First-principles data

NiPtCu8 [P2/m]
functional: r²SCAN
mean atomic volume: 11.8 Å3/atom

Pt2AgB [R3m]
functional: r²SCAN
mean atomic volume: 14.4 Å3/atom

SnAl5 [No. 65]
functional: r²SCAN
mean atomic volume: 17.8 Å3/atom

ScGe (scandium monogermanide) [No. 63]
functional: TM
mean atomic volume: 18.7 Å3/atom

Na2KPO3S [No. 8], ε_biax = -1% in the (001) plane
functional: PBEsol
mean atomic volume: 16.2 Å3/atom

GeAlSbSe [P3m1]
functional: rev-vdW-DF2
mean atomic volume: 27.8 Å3/atom

MoSSe [No. 31]
functional: rVV10
mean atomic volume: 20.3 Å3/atom

Ba [Im-3m], -1.5% biaxial strain in the (001) plane
functional: HSEsol
mean atomic volume: 62.1 Å3/atom
measured: unstrained Ba (Im-3m): volume = 63.44 Å³/atom (300 K, diffraction)

PtMg2O4 [No. 65]
functional: SG4
mean atomic volume: 11.0 Å3/atom

Ga5InP6 [No. 157]
functional: AM05
mean atomic volume: 20.9 Å3/atom

tetragonal perovskite cesium strontium chloride
functional: HSE06
mean atomic volume: 36.1 Å3/atom

RhTiZr2 [No. 123]
functional: PBEsol
mean atomic volume: 18.2 Å3/atom

Al2BiLaO6 [No. 146], ε_biax = +1% in the (0001) plane
functional: PBEsol
mean atomic volume: 11.0 Å3/atom

Na2BF5 [I41/amd]
functional: PBEsol
mean atomic volume: 13.7 Å3/atom

NiHf3 [No. 123]
functional: HSE06
mean atomic volume: 19.1 Å3/atom

TaVAsP [Imm2]
functional: PBEsol
mean atomic volume: 15.0 Å3/atom

HgAg2GeTe4 [No. 121], ε_biax = +1.5% in the (100) plane
functional: PBEsol
mean atomic volume: 31.5 Å3/atom

Ga2Ag2Mg2Se3S3 [No. 1]
functional: r2SCAN0
mean atomic volume: 23.5 Å3/atom

CsGeF3 [No. 161]
functional: r2SCAN+SOC
mean atomic volume: 21.9 Å3/atom

CuPt2Co [No. 12]
functional: HSE06
mean atomic volume: 13.9 Å3/atom

W5Ru3 [Pm]
functional: MACE-MPA-0 (machine-learned potential)
mean atomic volume: 15.3 Å3/atom

LaZnAl [Imm2]
functional: N12
mean atomic volume: 22.5 Å3/atom

MgGeN2 (magnesium germanium nitride) [No. 156]
functional: AM05
mean atomic volume: 12.0 Å3/atom

AlZnMgCa [No. 216], P = 3 GPa
functional: OFR2
mean atomic volume: 19.4 Å3/atom

Hg2Ag4CaSr5 [No. 12]
functional: LDA
mean atomic volume: 26.2 Å3/atom

GaAl4As4Bi [I-4m2]
functional: LDA
mean atomic volume: 24.1 Å3/atom

Al3Ru2Mg [No. 123]
functional: PET-OMAD-S (machine-learned potential)
mean atomic volume: 14.6 Å3/atom

CuKCs2F6 double perovskite
functional: HSE06
mean atomic volume: 18.4 Å3/atom

BaNaSF [No. 129], uniaxial strain ∥ [001]: +3.6%
functional: PBEsol
mean atomic volume: 22.3 Å3/atom

Al3Cu2PdZr3 [No. 189]
functional: HSE06
mean atomic volume: 16.9 Å3/atom

NiCu2Ir2 [No. 166]
functional: PET-OMat-S (machine-learned potential)
mean atomic volume: 13.0 Å3/atom

Pd6WMg [No. 123]
functional: SG4
mean atomic volume: 14.7 Å3/atom